Computed values

With DFT-PBEsol, we obtain for a neutral Ge vacancy in Ge1 Mo2 Si7 W2 in P4mm (48-atom supercell, elemental reference states) a formation energy of 2.14 eV.
With r2SCAN+SOC, we obtain for the (110) surface of Ca-La-Cu-Ga compound Ca<sub>2</sub>LaCu<sub>4</sub>Ga<sub>2</sub> in C2/m (7.8 Å thick) a density of states within about 0.2 eV of the Fermi level of 0.622 states/eV per atom.
Calculations on a S-on-F substitution (7-fold site) in SrAg<sub>6</sub>F<sub>8</sub> (strontium silver fluoride) in R-3 (1 of 16 replaced) with DFT-r2SCAN yield a net spin moment of the cell of 1 μB and a largest spin moment on one atom of 0.159 μB.
With DFT-r2SCAN, we obtain for a neutral Ag vacancy in BaAg<sub>2</sub>F<sub>8</sub> (barium silver fluoride) in I422 (33-atom supercell, elemental reference states) a formation energy of 7.08 eV.
Calculations on neutral antisite Ge on the Tl sublattice in Cl6 Ge1 Mn1 Tl2 in R-3 (supercell of 30 atoms) with DFT-PBEsol (remark: not the ground state) yield a net spin moment of the cell of 16 μB and a largest spin moment on one atom of 4.354 μB.
With DFT (LDA), we obtain for a Ga-on-Ca substitution in scheelite-type calcium molybdate in I4<sub>1</sub>/a (1 of 4 replaced) a net spin moment of the cell of 0.998 μB and a largest spin moment on one atom of 0.574 μB.
With r2SCAN+rVV10, we obtain for a neutral O interstitial defect in Cd1 Mg1 S1 Te1 in I2<sub>1</sub>2<sub>1</sub>2<sub>1</sub> (32-atom supercell, elemental reference states) a formation energy of -1.07 eV.
In experiments on undoped InSe (P63/mmc), the band gap is 1.34 eV (12 K, photoluminescence). With HSE06+D3, we obtain for Cu substituting for In in β-InSe in P63/mmc (1 in 16) a computed widest gap near the Fermi level of 0.595 eV and a computed gap between filled and empty levels of 0.595 eV.